orthorhombic TaVO4 [Cmmm], (100) in-plane biaxial strain of +0.5% by GGA-PBE -> magnetization M 0.33 μ_B/atom
orthorhombic NiPtFeMn [Pmmm], ε_[100] = +3%, uniaxial by TPSS -> magnetization M 1.80 μ_B/atom
tetragonal MnCoSr2O5 [P4/mmm], ε_[001] = +1.2%, uniaxial by revPBE -> magnetization M 0.67 μ_B/atom
monoclinic Ni3Pd2CoFe2 [C2/m], (010) in-plane biaxial strain of -0.8% by GGA-PBEsol -> magnetization M 1.26 μ_B/atom
monoclinic Mn6Rb2O13 [C2/m] by r²SCAN -> magnetization M 0.86 μ_B/atom
ZnFe2S4 [Fd-3m] by RPBE -> magnetization M 0.29 μ_B/atom
hexagonal ReWTe4 [P-6m2], at a pressure of 0.5 GPa by HSE -> magnetization M 0.17 μ_B/atom
cubic Ni6PtFe [Fm-3m], ε_[111] = -4.5%, uniaxial by GGA-PBEsol -> magnetization M 0.86 μ_B/atom
Ta3NbCo8 [R3m], spins ferromagnetic by GGA-PBEsol -> magnetization M 0.13 μ_B/atom
orthorhombic CrSBr [Pmmn], +1.6% strain along the [001] axis, no transverse cell relaxation by DFT-LDA -> magnetization M 1.00 μ_B/atom; vs experiment: unstrained CrSBr (orthorhombic layered van der Waals, Pmmn): saturation moment per atom = 0.9167 μB (single crystal, in a saturating field, magnetization)
rhombohedral NiMgO2 [R-3m] by GGA-PBEsol -> magnetization M 0.50 μ_B/atom
alpha-Sr2VO4 [I4/mmm] by r²SCAN -> magnetization M 0.14 μ_B/atom
rhombohedral AlCrZn3O6 [R3m] by PBE+U -> magnetization M 0.27 μ_B/atom
LiV2O5 [Pmmn] by HSEsol -> magnetization M 0.12 μ_B/atom
CoNi [P63/mmc], on the lattice of CoCu by DFT-LDA -> magnetization M 1.16 μ_B/atom; vs experiment: unstrained CoNi (Fm-3m): saturation moment per atom = 1.2 μB (extrapolated to 0 K and infinite field, magnetic induction)
VSe2, freestanding sheet by PW91 -> magnetization M 0.35 μ_B/atom
Mn3FeP4 [Pm] by GGA-PBEsol -> magnetization M 0.56 μ_B/atom
monoclinic NbCoF7 [P2_1/m] by r²SCAN -> magnetization M 0.33 μ_B/atom
cubic ZnFe5O8 [F-43m] by rSCAN -> magnetization M 1.00 μ_B/atom; vs experiment: Zn0.5Fe2.5O4 (alloy, spinel, Fd-3m): saturation moment per atom = 0.829 μB
tetragonal Ni9PtFeMn [P4mm], (110) in-plane biaxial strain of -2% by GGA-PBE -> magnetization M 1.00 μ_B/atom
orthorhombic FeCoAg2F7 [Ima2] by r²SCAN -> magnetization M 0.18 μ_B/atom
NiAs-type FeTe by PBE+D2 -> magnetization M 0.97 μ_B/atom
CoO2, freestanding sheet by DFT-LDA (remark: doubtful: the smearing may have much effect on the result) -> magnetization M 0.31 μ_B/atom
tetragonal Ni3Co3Mn2 [P4mm] by GGA-PBEsol -> magnetization M 1.41 μ_B/atom
wurtzite MnN, (0001) in-plane biaxial strain of +2% by r²SCAN -> magnetization M 1.11 μ_B/atom
rhombohedral Mn2Sr3O8 [R-3m] by HSE03 -> magnetization M 0.31 μ_B/atom
cubic MnAu [Pm-3m] by MS2 (remark: not the ground state) -> magnetization M 2.15 μ_B/atom
orthorhombic FeRuBi2O6 [Pmm2] by PBE+U (remark: doubtful) -> magnetization M 0.35 μ_B/atom
A15 V3Ge, lattice parameters set to V3Si values by DFT-LDA -> magnetization M 0.00 μ_B/atom
tetragonal CuNiCo2 [I4/mmm] by GGA-PBE -> magnetization M 0.96 μ_B/atom
monoclinic CoCaLiF6 [Cc] by PBE+U -> magnetization M 0.44 μ_B/atom
orthorhombic CoY2C4 [Ibam] by GGA-PBE -> magnetization M 0.06 μ_B/atom